Simulation summary

We ran PET-OMat-S (machine-learned potential) on FeCo2Ni (space group P4/mmm, #123) and found that its GH is 82.55 GPa, its isotropic Young's modulus in the Voigt–Reuss–Hill (VRH) scheme is 213.8 GPa, its C11 is 235.9 GPa, its C12 is 151.3 GPa, its C13 is 143.8 GPa and its C33 is 215.8 GPa. We ran PBEsol on LaMnZn2 (space group P4/mmm, #123) (-1.5% equibiaxial strain in (001)) and found that its average volume per atom is 18.1 Å3/atom. In the lab, Si (diamond cubic, Fd-3m) shows a highest zone-centre phonon of 520.4 cm⁻¹ (Raman spectroscopy). When Si-III is calculated with Tersoff (force field) (remark: without LO-TO splitting), the highest optical phonon frequency at Γ is 516 cm^-1. When Mg2PbGeO4 (space group Cm) is calculated with rev-vdW-DF2, the mean bond length between the Pb site and its 5 nearest neighbours is 2.529 Å. We ran LDA on BeSiN2 (space group P-6m2, #187) and found that its mean density of states in a window of roughly ±0.2 eV centred on EF is 0.104 states/eV per atom. When La5Pb3 (space group P63/mcm) (+2.4% biaxial strain in the (0001) plane, other dimensions held) is calculated with PET-MAD-S 1.6 (machine-learned potential), the total energy per atom referenced to zero strain is 12.62 meV per atom and the direction-averaged in-plane stress σip (positive for tension) is 2.271 GPa. We ran LDA on ordered In0.6Ga0.4Sb (space group R3m, #160) (-1.5% equibiaxial strain in (0001)) (remark: doubtful) and found that its mean density of states in a window of roughly ±0.2 eV centred on EF is 0.022 states/eV per atom. We ran PBE+U on FeZn2V2O8 (space group Cmce, #64) and found that its average volume per atom is 11.8 Å3/atom. We ran r2SCAN+D3(BJ) on SnSSe (space group P63mc) (at 1 GPa) and found that its a is 3.657 Å, its lattice parameter c is 12.10 Å, its volumetric mass density is 5.444 g/cm3, its average nearest-neighbour interatomic distance is 2.666 Å and its mean bond length between the Sn site and its 6 nearest neighbours is 2.680 Å. When InZnH3 (space group Pm-3m) is calculated with PBEsol, the theoretical E_gap is 0.00 eV. We ran PBE+D3(BJ) on NbMo2ReS8 (space group P-6m2, #187) (-0.8% equibiaxial strain in (0001)) and found that its average volume per atom is 17.3 Å3/atom. We ran PBE on SrPbSn2O6 (space group I-42m, #121) (uniaxial strain ∥ [110]: -1.5%) and found that its electron effective mass is 0.44 m₀. We ran PBE on La3Ge2N3O4 (space group I-4m2, #119) and found that its electron effective mass is 0.27 m₀. When BaPbTi2O6 (space group Pmm2, #25) is calculated with PBE (remark: doubtful), the electron effective mass is 0.85 m₀. When CaTi4P6O24 (space group R-3) (+2.25% uniaxial strain along [0001]) is calculated with PBEsol (remark: doubtful), the hole eff. mass (directional harmonic avg.) is 5.774 m₀. We ran PBE on ordered Mg0.4Cd0.2Zn0.4O (space group R3m, #160) (R3m ordering, 10% unlike pairs) and found that its average volume per atom is 13.2 Å3/atom. When NaSn3 (space group Pm-3m) is calculated with LDA (remark: doubtful), the average band velocity magnitude at EF is 7.471 10⁵ m/s. We ran PET-OMat-S (machine-learned potential) on HfTa2Nb2N5 (space group R3m, #160) and found that its GH is 77.97 GPa, its isotropic Young's modulus in the Voigt–Reuss–Hill (VRH) scheme is 214.1 GPa, its C11 is 386.0 GPa, its C12 is 203.1 GPa, its C13 is 257.1 GPa and its C33 is 320.4 GPa. We ran r2SCAN on orthorhombic LaInO3 (space group Pnma) (+2% biaxial strain in the (001) plane) and found that its theoretical E_gap is 3.11 eV. In the lab, AlN (F-43m) shows a highest zone-centre phonon of 646 cm⁻¹ (film, infrared spectroscopic ellipsometry). We ran rVV10 on AlN (space group P-6m2, #187) (remark: without LO-TO splitting) and found that its highest optical phonon frequency at Γ is 838 cm^-1. When ordered In0.5Ga0.5Te (space group R3m, #160) is calculated with SevenNet-l3i5+D3(BJ) (machine-learned potential), the lowest optical-branch frequency at the BZ center (negative for an imaginary mode) is 26.80 cm^-1. We ran LDA on Bi2CdS4 (space group I-42d, #122) (under 8 GPa) and found that its theoretical E_gap is 0.47 eV. When PbZnSeTe (space group R3m, #160) is calculated with TASK, the hole eff. mass (directional harmonic avg.) is 0.487 m₀. We ran r2SCAN on a nanosheet of BiSbSeTe2 and found that its theoretical lowest direct band-gap energy E_dir is 1.050 eV.